Computed values

With r2SCAN, we obtain for Fe2Sn2Si in Cmme a density ρ of 7.23 g/cc, a formation energy ΔEcp relative to the most competing phases of 304 meV per atom, a cohesive energy of 3.92 eV/atom and a DOS(EF) of 0.45 per eV per atom.
Calculations on NaPd7 in P63/mmc with r2SCAN yield a modulus of rigidity (G) of 51 GPa and an elastic modulus (E) of 137 GPa.
Calculations on Li4CoFe3O8 in Pmma with r2SCAN yield an E_f of -1.83 eV/atom.
Calculations on MoO3 (molybdenum trioxide) in P212121 with r2SCAN yield an E_f of -2.06 eV/atom. In the lab, MoO3 (Pnma) shows a formation enthalpy of -745.3 kJ/mol (298 K, Kubaschewski thermochemical tables).
With r²SCAN (on a learned potential's structures, which DFT didn't relax again where its forces were small, with any size correction from that potential's own relaxations), we obtain for MgZn3O4 in P-43m (remark: here with no correction for the supercell's size) a diffusion barrier of interstitial copper along the most favourable path of 1.48 eV.
With r2SCAN, we obtain for a (001)-oriented surface of TaNi12CuZn2 in I4/mmm a surface energy σ of 2.43 J/m2.
Calculations on a (100)-oriented surface of Sc7HfV7O28(CO4) in Cm with r2SCAN yield a surface energy σ of 0.87 J/m2.
Calculations on PrC16Br2 in Pmma with r²SCAN+rVV10 yield a density ρ of 2.89 g/cc and a DOS(EF) of 0.14 per eV per atom.
With optB86b-vdW, we obtain for BiCuO2 in P21/m an E_f of -0.99 eV/atom.
With r2SCAN, we obtain for HfTi2Mo3C6 in R3m an E_f of -0.60 eV/atom.
With r²SCAN+rVV10, we obtain for TiSe5 in Cmcm (remark: without spin-orbit coupling) a theoretical Eg of 0.00 eV.
Calculations on a (112)-oriented surface of Ni6GeSi in P4/mmm with RPBE yield an energy of carbon adsorption with the revised Perdew–Burke–Ernzerhof (RPBE) functional of 2.54 eV, an energy of oxygen adsorption with the revised Perdew–Burke–Ernzerhof (RPBE) functional of 0.14 eV and a ΔE_C* − ΔE_O* (RPBE) of 2.40 eV.
With HSE06, we obtain for K2Sr14Ge3Te9 in R3 a theoretical minimum vertical gap between the valence and conduction bands of 1.65 eV and a theoretical SOC-corrected band gap of 1.55 eV.
With r²SCAN+rVV10, we obtain for CsHf16C12Sb8 in P-3m1 an atomic volume of 19.7 Å³ per atom.
With r2SCAN, we obtain for a (211)-oriented surface of Sr2HfTiO6 in P21/c a surface energy σ of 1.35 J/m2.
Calculations on FeIr8 in I4/mmm with r2SCAN yield an atomic volume of 14.0 Å³ per atom.